{"formula": "BaLa2Au6", "sg": "P6/mmm, hexagonal", "xc": "r²SCAN", "V/N [Å³ per atom]": 25}
{"formula": "Ti11Se4", "sg": "C2/m", "xc": "r²SCAN", "V/N [Å³ per atom]": 17}
{"formula": "Ce4US5", "sg": "I4/m", "xc": "r²SCAN", "V/N [Å³ per atom]": 24}
{"formula": "Ba2AgZn3Ga4", "sg": "P-4m2, tetragonal", "xc": "r²SCAN", "V/N [Å³ per atom]": 22}
{"formula": "Cu6InGe", "sg": "Pmm2, orthorhombic", "xc": "r²SCAN", "V/N [Å³ per atom]": 13}
{"formula": "Ba2ScNpO6", "sg": "Fm-3m, cubic", "xc": "r2SCAN+U", "V/N [Å³ per atom]": 15}
{"formula": "CaSb3Se6", "sg": "P21/m", "xc": "r2SCAN+rVV10", "V/N [Å³ per atom]": 27}
{"formula": "LaNi6Ga4", "sg": "P-6m2, hexagonal", "xc": "r²SCAN", "V/N [Å³ per atom]": 14}
{"formula": "BaYb2CuO5", "sg": "Pnma", "xc": "r²SCAN", "V/N [Å³ per atom]": 13, "experiment": "volume = 13.28 Å³/atom (diffraction)"}
{"formula": "Mn2B3", "sg": "Cmcm", "xc": "r²SCAN", "V/N [Å³ per atom]": 8}
{"formula": "BaSc(BO3)2", "sg": "C2/c, monoclinic", "xc": "r²SCAN", "V/N [Å³ per atom]": 13}
{"formula": "Sr3Ni7B2", "sg": "R-3m", "xc": "r²SCAN", "V/N [Å³ per atom]": 14}
{"formula": "Li4RhCuSn2", "sg": "P-4m2, tetragonal", "xc": "r²SCAN", "V/N [Å³ per atom]": 15}
{"formula": "SnBi", "sg": "I-4m2, tetragonal", "xc": "r2SCAN+rVV10", "V/N [Å³ per atom]": 30}
{"formula": "Ce4O4Br3Cl", "sg": "Amm2, orthorhombic", "xc": "r2SCAN+rVV10", "V/N [Å³ per atom]": 20}
{"formula": "Cs3LiP2O7", "sg": "C2221, orthorhombic", "xc": "r²SCAN", "V/N [Å³ per atom]": 18}
{"formula": "Sc2AgSn4", "sg": "I4/mmm, tetragonal", "xc": "r²SCAN", "V/N [Å³ per atom]": 24}
{"formula": "LaMg2Ni2", "sg": "I4/mmm, tetragonal", "xc": "r²SCAN", "V/N [Å³ per atom]": 19}
{"formula": "Ca2NiPtP2", "sg": "Pmc21, orthorhombic", "xc": "r²SCAN", "V/N [Å³ per atom]": 19}
{"formula": "TiMoZn6", "sg": "P4/mmm, tetragonal", "xc": "r²SCAN", "V/N [Å³ per atom]": 14}
{"formula": "K2LiZn3F12", "sg": "R-3m, rhombohedral", "xc": "r²SCAN", "V/N [Å³ per atom]": 14}
{"formula": "CsK4AuAs2", "sg": "P63/mmc, hexagonal", "xc": "r2SCAN+rVV10", "V/N [Å³ per atom]": 35}
{"formula": "Cu2PtO4", "sg": "C2/m, monoclinic", "xc": "r2SCAN+U", "V/N [Å³ per atom]": 11}
{"formula": "YbHgPb", "sg": "P63/mmc", "xc": "r²SCAN", "V/N [Å³ per atom]": 27}